Computed values

DFT-HSE06 predicts that trigonal InAlP₂ [#156] (uniaxial [0001] strain of -1.5%) has a theoretical minimum direct band gap of 2.407 eV. As measured, In0.5Al0.5P (zincblende random alloy, F-43m) has a smallest direct gap of 2.6 eV (film, low-temperature optical absorption).
DFT-PBEsol gives tetragonal GdCuMnGe₂ [#119] (-3.6% equibiaxial strain in (100), other strain components zero) a magnetization M of 2.00 μB per atom.
PET-OMAD-S (machine-learned potential) predicts that cubic Y₃PbC [#221] has a K_0 of 79 GPa.
RS-DDH gives trigonal MgCd₂S₃ [#164] a theoretical minimum direct band gap of 2.572 eV.
PET-OMat-S (machine-learned potential) gives Sr2Rh3Sn [R-3m] an average volume per atom of 21.1 Å^3/atom.
vdW-DF-C09 gives orthorhombic Sn₂GeSi [#24] (remark: doubtful: it includes the strain energy of another functional's geometry) an enthalpy of formation of 0.08 eV per atom.
vdW-DF predicts that Cs2Li2SeTe [P4mm] has an enthalpy of formation of -1.34 eV per atom.
GFN1-xTB (tight binding) predicts that tetragonal Si₇C [#115] (-2.4% equibiaxial strain in (110), other strain components zero) has an electronic density of states near the Fermi level (within about 0.2 eV) of 0.042 states/eV per atom, a total energy per atom referenced to zero strain of 16.97 meV per atom and an average of the two in-plane principal stresses (tension taken as positive) of -6.337 GPa.
sX-LDA gives cubic Hf₂MoCu [#225] a theoretical bandgap of 0.00 eV.
DFT-r2SCAN predicts that Cu3Au-type TiIr₃ (pressure: 2 GPa) (remark: doubtful; without LO-TO splitting) has a highest optical phonon frequency at Γ of 213 cm^-1.
DFT-HSE06 gives omega-phase niobium metal an electronic density of states near the Fermi level (within about 0.2 eV) of 0.872 states/eV per atom and an average electron speed at the Fermi level of 4.997 10⁵ m/s.
DFT-PBEsol gives tetragonal AgIn₃As₂Se₂ [#115] (remark: without LO-TO splitting) a highest optical phonon frequency at Γ of 220 cm^-1.
DFT-r2SCAN predicts that trigonal SrCa₂Te₃ [#164] has an average electron effective mass of 0.36 mₑ.
DFT (LDA) predicts that beta-Nb2N [P-31m] has an electronic density of states near the Fermi level (within about 0.2 eV) of 0.391 states/eV per atom.
SevenNet-0 (machine-learned potential) predicts that tetragonal VPd₂Au [#123] (remark: without LO-TO splitting) has a highest optical phonon frequency at Γ of 229 cm^-1.
vdW-DF2 predicts that SrPdAs [Cmcm] has an average volume per atom of 26.1 Å^3/atom.